DFT results

compound, symmetry, system, method, remark, computed E_gap [eV], measured
Co2S3, R-3c, keeping the Mn2S3 lattice, HSE06, doubtful, 0.9, -
Y5AuIn4, P4/mmm, -, OFR2, -, 0.0, -
Sn2Cd3Se3Te2, R-3m, keeping the Sn2Ge3Se3Te2 lattice, HSE06, -, 0.0, -
scheelite SrWO4, I41/a, -2.4% biaxial strain in the (110) plane, HSE06, -, 6.0, -
VS2H, R3m, keeping the NbS2H lattice, r²SCAN+D3(BJ), -, 0.5, -
CH3Cl3Sn, Pnma, -, r²SCANh, -, 5.0, -
PdPtSe2O6, P-1, -, HSE06, -, 2.6, -
Mn3Sn2, Pnma, -1.5% isotropic strain within the (001) plane, mTASK, -, 0.0, -
CdSe, P6_3/mmc, -, LDA (VWN), -, 0.0, "CdSe (phase not stated): band gap 1.74 eV (direct, approximate)"
Sn2Ta2SSe7, P3m1, -, HSE06+D3(BJ), -, 0.0, -
Cs2PtBi2, Cmcm, -, HSE06, -, 0.9, -
ordered In0.75Ga0.25As, I4/mmm, 2 GPa, PBEsol, -, 0.0, "In0.75Ga0.25As (alloy, F-43m) at ambient pressure: band gap 0.57 eV (13 K, photoluminescence)"